{"compound": "NiPdIn₂", "space_group": "P4/mmm, #123", "method": "HSEsol", "average volume per atom [A^3/atom]": 16}
{"compound": "CdAuCsTe₂", "space_group": "Cmme, #67", "method": "r2SCAN", "average volume per atom [A^3/atom]": 37}
{"compound": "ZnBeO₂", "space_group": "I4̄2d, #122", "method": "HSE06", "average volume per atom [A^3/atom]": 9}
{"compound": "AlAs (aluminium arsenide)", "system": "under an applied pressure of 4.5 GPa", "measured": "AlAs (F-43m) at ambient pressure: volume = 22.67 Å³/atom (diffraction)", "method": "GFN1-xTB (tight binding)", "average volume per atom [A^3/atom]": 21}
{"compound": "Co₂MgSr₃O₆", "space_group": "C2, #5", "method": "rigid-ion Morse (force field)", "remark": "not the ground state", "average volume per atom [A^3/atom]": 16}
{"compound": "Pt₂Mn", "space_group": "Immm, #71", "method": "OFR2", "remark": "not the ground state", "average volume per atom [A^3/atom]": 15}
{"compound": "ordered Sr₀.₅Ca₀.₅Ag₂", "space_group": "Cm, #8", "method": "LDA", "average volume per atom [A^3/atom]": 22}
{"compound": "FeTi₅", "space_group": "P4/mmm, #123", "method": "PET-OMat-S (machine-learned potential)", "average volume per atom [A^3/atom]": 16}
{"compound": "Al₂In₄AsSb₅", "space_group": "P3m1, #156", "system": "ε_biax = +1% in the (0001) plane", "method": "PBEsol", "average volume per atom [A^3/atom]": 32}
{"compound": "Rb3K2AgBi2", "space_group": "R-3m", "method": "revPBE0", "average volume per atom [A^3/atom]": 44}
{"compound": "NiNbV₂", "space_group": "P4/mmm, #123", "method": "PBEsol", "average volume per atom [A^3/atom]": 14}
{"compound": "fluorite ceric oxide", "system": "ε_biax = +1.5% in the (111) plane", "measured": "unstrained CeO2 (Fm-3m): volume = 13.20 Å³/atom (diffraction)", "method": "optPBE-vdW", "average volume per atom [A^3/atom]": 14}
{"compound": "rock-salt ZnO", "space_group": "Fm-3m", "system": "-1% uniaxial strain along [111]", "measured": "unstrained ZnO (P63mc): volume = 11.90 Å³/atom (293 K, diffraction)", "method": "r2SCAN", "average volume per atom [A^3/atom]": 10}
{"compound": "Ga₂CuAgSeSTe₂", "space_group": "P1, #1", "method": "BEEF-vdW", "average volume per atom [A^3/atom]": 27}
{"compound": "Y2SiTe", "space_group": "P4/mmm", "method": "HSE06", "average volume per atom [A^3/atom]": 27}
{"compound": "BiLaO₂Se", "space_group": "P2₁/m, #11", "method": "HSE06", "average volume per atom [A^3/atom]": 21}